Simulation summary

When In3GaN3As (space group #156) (+2% (11-20) biaxial strain) is calculated with PBE, the volume is 18.1 Å³/atom.
Experiment gives unstrained AgTe3 (phase not stated) a band gap of 0 eV (a metal, no gap). When AgTe3 (space group #229) (uniaxial [111] strain of +1.5%) is calculated with LDA, the calculated band gap is 0.00 eV.
We ran PBE+D3(BJ) on Sn2S3Se (space group Cm) (-1.5% biaxial strain in the (100) plane) and found that its volume is 23.0 Å³/atom.
When B2 PbSe is calculated with r²SCAN (remark: doubtful: it includes the strain energy of another functional's geometry), the energy relative to the rocksalt structure is 262.7 meV/atom.
We ran PET-OMat-S (machine-learned potential) on cubic diamond (C) (+0.5% (111) biaxial strain) and found that its lowest optical phonon at the zone centre (negative if imaginary) is 1232 cm⁻¹.
We ran PBE on Bi3SbSeTe5 (space group Cm) and found that its formation energy is -0.23 eV/atom.
When Mg6SSe4Te (space group #156) is calculated with LDA, the mean electron effective mass is 0.19 m_e.
We ran PBE on ordered Ge0.25Si0.75 (space group #156) (-2.4% (0001) biaxial strain) and found that its hole mass (harmonic mean over directions) is 0.213 m_e, its energy relative to the unstrained cell is 16.52 meV/atom and its mean in-plane stress, positive in tension is -5.415 GPa.
In the lab, unstrained MnB (Pnma) shows a band gap of 0 eV (a metal, no gap). When beta-MnB (+4.5% (001) biaxial strain) is calculated with PBE, the calculated band gap is 0.00 eV.
Experimentally, unstrained YNbO4 (C2/c) has a volume of 12.22 Å³/atom (diffraction). When YNbO4 (space group P2/c) (-2% biaxial strain in the (010) plane) is calculated with PBEsol, the volume is 11.8 Å³/atom.
We ran PBE on BaSrRu2O6 (space group #123) (uniaxial [110] strain of -2%) and found that its volume is 12.7 Å³/atom.
When In3Al4P3As4 (space group #160) is calculated with r²SCAN, the formation energy is -0.52 eV/atom.
We ran PBEsol on TiHf2NbO8 (space group P2) (-0.75% uniaxial strain along [010]) and found that its net magnetic moment is 0.06 μB/atom.
When ordered W0.5Mo0.5S2 (space group #6) (-1% (001) biaxial strain) is calculated with GFN1-xTB (tight binding), the hole mass (harmonic mean over directions) is 0.781 m_e, the energy relative to the unstrained cell is 2.331 meV/atom and the mean in-plane stress, positive in tension is -2.217 GPa.
We ran LAK on Ca2SnZrO6 (space group Fm-3m) and found that its calculated smallest direct gap is 4.398 eV.
When ordered Hf0.75Zr0.25O2 (space group #123) is calculated with PBEsol (remark: doubtful: it includes the strain energy of another functional's geometry), the formation energy is -3.61 eV/atom.